When wurtzite gallium arsenide (ε_biax = -3% in the (11-20) plane) is calculated with DFT (PBEsol), the calculated bandgap energy is 0.33 eV. Experiment gives unstrained GaAs (phase not stated) a band gap of 1.42 eV (crystalline material). When tetragonal zirconia (shear strain of +4.5% between the [100] and [001] directions) is calculated with DFT-LDA, the calculated bandgap energy is 3.99 eV. Measurements on unstrained ZrO2 (tetragonal, P42/nmc) find a band gap of 5.8 eV. When Cs5AuO2Se (P4/mmm) is calculated with DD-r2SCANH, the calculated bandgap energy is 3.46 eV. We ran DFT (PBEsol) on Sc6N3SO2 (C2/m) and found that its calculated bandgap energy is 0.00 eV. When C2HgN2S2 (P21/c) is calculated with HSE12s, the calculated bandgap energy is 3.60 eV. When AuGeAs2 (C2/m) (at 20 GPa) is calculated with HSE06 hybrid DFT, the calculated bandgap energy is 0.00 eV. We ran vdW-DF-cx on LiPbSb (P4/nmm) (remark: doubtful: the k-points may have missed a band edge, or a crossing of bands) and found that its calculated bandgap energy is 0.25 eV. When SrCaY2Au4Zn4 (C2/m) (ε_biax = +2.4% in the (001) plane) is calculated with r2SCAN+D3(BJ)-ATM, the calculated bandgap energy is 0.00 eV. We ran DFT (PBEsol) on In3Al2P2Sb3 (R3m) (+3% [1-100] uniaxial strain) and found that its calculated bandgap energy is 0.00 eV. We ran DD-r2SCANH on GeSiO4 (Cc) and found that its calculated bandgap energy is 9.42 eV. When Ni4LiCu (P2/m) is calculated with DFT-LDA, the calculated bandgap energy is 0.00 eV. When Pb2Ge3Si3 (Pm) is calculated with HSE06 hybrid DFT, the calculated bandgap energy is 0.00 eV. When NiIn2SnBi (P3m1) is calculated with HSE06 hybrid DFT, the calculated bandgap energy is 0.00 eV. When SrZn2P2 (P-3m1) (external pressure of 6 GPa) is calculated with HSE06@PBE, the calculated bandgap energy is 1.43 eV. When SrZn2P2 (P-3m1) is measured, the optical gap is 1.7 eV (an indirect gap, at an unstated temperature, from a diffuse-reflectance Tauc plot, on a powder). When Cs2MgCdAs2 (P-4m2) is calculated with r2SCAN meta-GGA, the calculated bandgap energy is 0.99 eV. We ran BLYP on Mg2CoSn (P63/mmc) (+2% [11-20] uniaxial strain) and found that its calculated bandgap energy is 0.00 eV. When TaFeCoSi (F-43m) is calculated with WC, the calculated bandgap energy is 0.00 eV. We ran HISS+SOC on Nb2Pt (I4/mcm) ((001) biaxial strain, ε∥ = +1.6%, ε⊥ = 0) and found that its calculated bandgap energy is 0.00 eV. Measurements on unstrained Nb2Pt (P42/mnm) find a band gap of 0 eV (a metal, no gap). We ran HSE06+D3(BJ) on Sr2TeCl2 (P-3m1) and found that its calculated bandgap energy is 3.85 eV. When NaLaRuH6 (F-43m) (shear strain of +2.25% between the [001] and [110] directions) is calculated with PBEsol+DMFT, the calculated bandgap energy is 2.38 eV. We ran HSE06 hybrid DFT on MgPb2SnS4 (P2/m) (+2.4% [100] uniaxial strain, lateral dimensions fixed) and found that its calculated bandgap energy is 0.25 eV. We ran TM on Pd4Al7In (P-43m) and found that its calculated bandgap energy is 0.00 eV. When Sn3Ge3N8 (R-3m) is calculated with DFT (PBEsol), the calculated bandgap energy is 0.90 eV. When HfTi2S6 (P-31m) is calculated with HSE06+D3(BJ), the calculated bandgap energy is 0.75 eV.